When bronze-phase O2Ti ([001]–[010] shear strain: +1.5%) is calculated with DFT (r2SCAN) (remark: without LO-TO splitting), the maximum zone-center phonon frequency (no LO-TO splitting) is 851 cm^-1. In experiments on O2Ti (C2/m), the highest zone-centre phonon is 857 cm⁻¹ (nanostructure, Raman spectroscopy).

When BeCd3SeTe3 (Cm, no. 8) is calculated with DFT (PBEsol), the heat of formation is -0.4 eV/atom.

When InSc2Zn (Fm-3m, no. 225) is calculated with BEEF-vdW (remark: without LO-TO splitting), the maximum zone-center phonon frequency (no LO-TO splitting) is 200 cm^-1.

We ran DFT (r2SCAN) on AlAs2Ga2N (Imm2, no. 44) (+1.5% strain applied along the [100] axis) and found that its lowest zone-centre optic mode frequency (negative when imaginary) is 74.36 cm^-1.

When CdHfTa (P4/nmm, no. 129) is calculated with hybrid DFT (HSE06), the heat of formation is 0.0 eV/atom.

When ordered ZrCuAgIn0.5Al0.5 (P-4m2, no. 115) is calculated with DFT (r2SCAN), the bulk resistivity at room temperature is 23 μΩ cm.

We ran DFT (LDA) on KHSe (R3m) and found that its theoretical E_gap is 2.5 eV.

When Ca2CdSTe2 (Immm, no. 71) is calculated with DFT (r2SCAN) (remark: without LO-TO splitting), the maximum zone-center phonon frequency (no LO-TO splitting) is 237 cm^-1.

When ordered In2Se2.5S0.5 (Cm, no. 8) (+1.2% strain applied along the [010] axis) is calculated with PET-OMat-S+D3(BJ) (machine-learned potential) (remark: without LO-TO splitting), the maximum zone-center phonon frequency (no LO-TO splitting) is 279 cm^-1.

We ran DFT (r2SCAN) on ordered Ba0.5Sr0.25Ca0.25O (P2/m, no. 10) and found that its mean O-site bond distance (CN = 6) is 2.636 Å.

When Sr2GaTaO6 (C2/m) (on the lattice of Sr2InTaO6) is calculated with TPSSh, the theoretical direct band gap is 4.794 eV.

When rocksalt InP (Fm-3m, no. 225) (+1% isotropic strain within the (110) plane) is calculated with DFT (PBEsol), the lowest zone-centre optic mode frequency (negative when imaginary) is 150.7 cm^-1.

We ran DFT (PBEsol) on AlInO6SnSr (R3, no. 146) (+2% isotropic strain within the (11-20) plane) and found that its ΔE vs. the undeformed cell is 6.912 meV/atom and its average in-plane stress (tensile positive) is 3.733 GPa.

When GaAlPAs (R3m) (-3% uniaxial strain along [0001]) is calculated with PET-MAD-S 1.6+D3(BJ) (machine-learned potential), the mean atomic volume is 21 Å³/atom.

We ran DFT (r2SCAN) on GeHfO4 (I4_1/amd, no. 141) and found that its mean atomic volume is 12 Å³/atom. In the lab, GeHfO4 (I41/a) shows a volume of 10.34 Å³/atom (diffraction).

When AuCuZr (P-6m2, no. 187) is calculated with hybrid DFT (HSE06), the density of states within about 0.2 eV of the Fermi energy is 0.506 states/eV per atom and the average electron speed at the Fermi level is 5.092 10⁵ m/s.

We ran DFT (PBEsol) on AsBaCs (P4/nmm, no. 129) (remark: doubtful) and found that its low-frequency dielectric constant is 11.

When Ag3Cl6Cu2Na (C2, no. 5) is calculated with B3PW91 (remark: doubtful: it includes the strain energy of another functional's geometry), the alloy formation enthalpy from the P-4m2 parent compounds CuAgCl2 and NaAgCl2 is -1.77 meV/atom.

When SrAg4Hg (P-6m2) is calculated with hybrid DFT (HSE06), the mean atomic volume is 23 Å³/atom.

When I3PZn3 (Pm, no. 6) (uniaxial [100] strain of -3.6%, laterally clamped) is calculated with hybrid DFT (HSE06), the theoretical direct band gap is 3.030 eV.

We ran DFT (PBEsol) on In4PAsSb2 (Amm2) and found that its Voigt–Reuss–Hill shear modulus is 23.67 GPa, its VRH-averaged elastic modulus E is 61.37 GPa, its ν_H is 0.297, its Vickers hardness predicted by an empirical model is 3.573 GPa, its longitudinal acoustic velocity (polycrystalline average) is 3.859 km s⁻¹ and its isotropic aggregate V_S is 2.075 km s⁻¹.

When InNi3Sn2 (P6/mmm, no. 191) (-1.5% isotropic strain within the (0001) plane) is calculated with DFT (r2SCAN), the theoretical E_gap is 0.0 eV.

When MgCuAl (Imma) (at 20 GPa) is calculated with r2SCAN+D3(BJ)-ATM, the density of states within about 0.2 eV of the Fermi energy is 0.181 states/eV per atom.

We ran HISS on SrPd2Al3 (P6/mmm) and found that its density of states within about 0.2 eV of the Fermi energy is 0.478 states/eV per atom.

We ran hybrid DFT (HSE06) on AgAs2CdLa (P3m1, no. 156) and found that its theoretical E_gap is 1.0 eV.

When ordered AlP0.2Sb0.8 (R3m, no. 160) is calculated with r2SCAN+SOC, the theoretical direct band gap is 0.487 eV.

When TiPtO4 (I41md) is calculated with DD-r2SCANH, the theoretical E_gap is 2.1 eV.

When HfSnO4 (C2/c) is calculated with DFT (PBEsol), the low-frequency dielectric constant is 23.

When SSnTe (C2/m, no. 12) is calculated with r2SCAN+rVV10, the mean atomic volume is 29 Å³/atom.

We ran DFT (PBEsol) on TiSiC2 (R3m) and found that its heat of formation is -0.1 eV/atom.

When Ca2CuNRh (P4/mmm, no. 123) is calculated with DFT (r2SCAN), the heat of formation is -0.5 eV/atom.

We ran hybrid DFT (HSE06) on BeMg3Te4 (Cm, no. 8) (uniaxial [010] strain of -1.5%, laterally clamped) and found that its theoretical E_gap is 3.1 eV.